| crystal | symmetry | system | method | average volume per atom [Å³/atom] | measured |
|---|---|---|---|---|---|
| TiRuO4 | Pmn2_1 | -1.5% uniaxial strain along [001] | DFT-PBEsol | 10.3 | - |
| PbSi3C2Ge2 | Cmm2 | at 5 GPa | DFT-PBE | 16.8 | - |
| ScLuO3 | P3m1 | -1% uniaxial strain along [1-100] | PET-OMat-S (machine-learned potential) | 12.0 | - |
| MoFe2Al | I4/mmm | +2.25% biaxial strain in the (001) plane | EAM (force field) | 13.9 | - |
| ordered PbS0.25Se0.75 | Pmm2 | - | rev-vdW-DF2 | 28.7 | - |
| Zr2TiGeO8 | Cm | +2% biaxial strain in the (100) plane | PET-OMAD-S (machine-learned potential) | 13.3 | - |
| Sn2GeSe6 | P-31m | at 4.5 GPa | SevenNet-0+D3(BJ) (machine-learned potential) | 22.3 | - |
| ordered Sn0.75Si0.25Se2 | P-3m1 | -1.5% biaxial strain in the (0001) plane | PBE+D3(BJ) | 23.9 | - |
| GeSi2N4 | Pm | -2.4% biaxial strain in the (100) plane | PET-OMat-S+D3(BJ) (machine-learned potential) | 10.7 | - |
| 2H-GaP | - | - | BLYP | 22.0 | GaP (F-43m): volume 20.24 Å³/atom (diffraction) |
| β-SnSe | - | - | r2SCAN+rVV10 | 26.4 | SnSe (Fm-3m): volume 27.27 Å³/atom (diffraction) |
| In | Im-3m | - | DFT-PBEsol | 25.9 | In (I4/mmm): volume 26.02 Å³/atom (diffraction) |
| α-quartz-type BeF2 | - | - | DFT-r2SCAN | 11.2 | volume 11.21 Å³/atom (100 K, diffraction) |
| La2TiBiO6 | P4/mmm | - | DFT-PBEsol | 14.5 | - |
| A15 V3Ir | - | - | PET-MAD-S 1.6 (machine-learned potential) | 13.4 | volume 13.70 Å³/atom (diffraction) |
| BaSr2Ru3O9 | Cmmm | -4.5% biaxial strain in the (100) plane | DFT-PBE | 12.1 | - |
| PbSrHf2O6 | Pmm2 | - | SevenNet-l3i5+D3(BJ) (machine-learned potential) | 14.2 | - |
| NaCrSiO4 | P213 | - | PBE+U | 15.6 | - |
| RuCoAl2 | P21 | +1.5% biaxial strain in the (100) plane | DFT (LDA) | 12.7 | - |
| La2TiScO6 | P4/mmm | - | SevenNet-0 (machine-learned potential) | 12.9 | - |
| SbSe3 | P4/mmm | - | PET-OMAD-S (machine-learned potential) | 23.5 | - |
| In3AlN4 | P3m1 | - | GFN1-xTB (tight binding) | 16.1 | - |
| Sn3N4 | I-43d | - | TPSS | 14.8 | - |
| FeCo2CSn | P4/mmm | +0.75% biaxial strain in the (001) plane | PET-OMat-S (machine-learned potential) | 11.4 | - |
| InGa2P3 | I-4m2 | - | rev-vdW-DF2 | 22.6 | - |
| ordered W0.5Mo0.5Al5 | P312 | at 12 GPa | PET-OMat-S (machine-learned potential) | 14.2 | - |
| HfTiNbN3 | P-3m1 | -3% uniaxial strain along [0001] | DFT-PBEsol | 10.3 | - |
| V6GaSn4 | R-3m | - | DFT-PBE | 17.9 | - |
| ordered Cd0.25Hg0.25Zn0.5S | P3m1 | - | DFT-PBEsol | 22.0 | - |
| PbSrTi2O6 | P4/mmm | at 20 GPa | MACE-MPA-0 (machine-learned potential) | 11.3 | - |
| zinc-blende GaAs | F-43m | +2.4% biaxial strain in the (110) plane | PET-MAD-S 1.6 (machine-learned potential) | 23.7 | unstrained GaAs (F-43m): volume 22.59 Å³/atom (diffraction) |
| AlNO4 | P3_121 | - | PET-MAD-S 1.6 (machine-learned potential) | 9.9 | - |